Computed values

Calculations on tetragonal ZrO₂ (5 GPa) with PET-MAD-S 1.6 (machine-learned potential) yield a volume of 11 Å³/atom. Experiment gives ZrO2 (P42/nmc) at ambient pressure a volume of 11.16 Å³/atom (diffraction).
Calculations on Ag₂CuAl in P3m1 with PET-OMat-S (machine-learned potential) yield a volume of 16 Å³/atom.
Calculations on face-centered cubic Pt (uniaxial [110] strain of -1.6%) with PBEsol yield a volume of 15 Å³/atom. As measured, unstrained Pt (Fm-3m) has a volume of 15.08 Å³/atom (diffraction).
Calculations on B2 MgAg (2.5 GPa) with PBEsol yield a volume of 17 Å³/atom. Measurements on MgAg (Pm-3m) at ambient pressure find a volume of 16.85 Å³/atom (diffraction).
Calculations on HfSiC2 in P-4m2 (-1% biaxial strain in the (001) plane) with PET-MAD-S 1.6 (machine-learned potential) yield a volume of 13 Å³/atom.
Calculations on ordered Ge₀.₂₅Si₀.₇₅ in P3m1 ((0001) in-plane biaxial strain of -1.6%) with AM05 yield a volume of 20 Å³/atom.
With PET-OMAD-S (machine-learned potential), we obtain for TiWRuCu in P4mm a volume of 14 Å³/atom.
Calculations on antifluorite Li₂Te (uniaxial [111] strain of +2.4%) with PET-OMAD-S+D3(BJ) (machine-learned potential) yield a volume of 21 Å³/atom. As measured, unstrained Li2Te (Fm-3m) has a volume of 22.93 Å³/atom (diffraction).
Calculations on ordered Mg₀.₅Zn₀.₅Te in R3m with LAK yield a volume of 32 Å³/atom.
With PBE+D3(BJ), we obtain for GaAlO₃ in R3m ((0001) in-plane biaxial strain of -0.5%) a volume of 10 Å³/atom.
With PBE, we obtain for ordered In₀.₅Al₀.₅Sb in P3m1 a volume of 33 Å³/atom.
With PBEsol, we obtain for B4 ZnO ((0001) in-plane biaxial strain of +2%) a volume of 12 Å³/atom. Experimentally, unstrained ZnO (P63mc) has a volume of 11.90 Å³/atom (293 K, diffraction).
Calculations on zinc-blende AlAs in F-43m (-1.5% biaxial strain in the (001) plane) with r²SCAN yield a volume of 22 Å³/atom. In experiments on unstrained AlAs (F-43m), the volume is 22.67 Å³/atom (diffraction).
Calculations on ZrPt₃ in P6₃/mmc with EAM (force field) yield a volume of 18 Å³/atom. Measurements on ZrPt3 (Pm-3m) find a volume of 15.88 Å³/atom (diffraction).
Calculations on YPd2In in Fm-3m with PBEsol yield a volume of 19 Å³/atom.
Calculations on marcasite-type FeSe2 in Pnnm (+1.2% biaxial strain in the (100) plane) with WC yield a volume of 16 Å³/atom. Measurements on unstrained FeSe2 (Pnnm) find a volume of 16.48 Å³/atom (50 K, diffraction).
With PBE, we obtain for Na in Im3̄m (initialized in the I4̄3d phase) a volume of 38 Å³/atom. When it is measured, the volume is 37.98 Å³/atom (78 K, diffraction).
Calculations on ZnTe in F4̄3m ((001) in-plane biaxial strain of +0.5%) with PET-OMAD-S (machine-learned potential) yield a volume of 28 Å³/atom. When unstrained ZnTe (F-43m) is measured, the volume is 28.22 Å³/atom (diffraction).
Calculations on L12 MgAg₃ in Pm3̄m ((001) in-plane biaxial strain of -0.8%) with PET-OMat-S (machine-learned potential) yield a volume of 18 Å³/atom. Experiment gives unstrained MgAg3 (Pm-3m) a volume of 17.34 Å³/atom (diffraction).
Calculations on MgGeO2 in R-3m with PBEsol yield a volume of 11 Å³/atom.
With PBEsol+D3(BJ), we obtain for rock salt MgSe in Fm3̄m a volume of 20 Å³/atom.
With rev-vdW-DF2, we obtain for BN in Fmm2 (+0.5% biaxial strain in the (010) plane) a volume of 9 Å³/atom. Measurements on unstrained BN (F-43m) find a volume of 5.91 Å³/atom (diffraction).
With PBEsol, we obtain for WIrGe₂ in Fm3̄m a volume of 14 Å³/atom.
With PBE, we obtain for RuPd in P4/mmm a volume of 14 Å³/atom.
Calculations on BeZn₂S₃ in P3m1 ((101̄0) in-plane biaxial strain of +1%) with PET-OMat-S+D3(BJ) (machine-learned potential) yield a volume of 18 Å³/atom.
With PBEsol, we obtain for argutite (GeO₂) (starting from orthorhombic Pnnm) a volume of 9 Å³/atom. Experiment gives GeO2 (P42/mnm) a volume of 9.22 Å³/atom (diffraction).
With r²SCAN, we obtain for TaP in P6₃/mmc (remark: doubtful) a volume of 16 Å³/atom.
With PBE, we obtain for TiTaW₂ in P4mm a volume of 17 Å³/atom.
Calculations on MgCdZnS₃ in P3m1 with PBEsol yield a volume of 22 Å³/atom.
With revPBE, we obtain for AlB₂N₃ in I4̄m2 ((001) in-plane biaxial strain of +1.6%) a volume of 8 Å³/atom.
With MACE-MPA-0 (machine-learned potential), we obtain for LiSnP in P4/nmm a volume of 23 Å³/atom.
Calculations on Ni3N in P6322 with MACE-MPA-0 (machine-learned potential) yield a volume of 10 Å³/atom.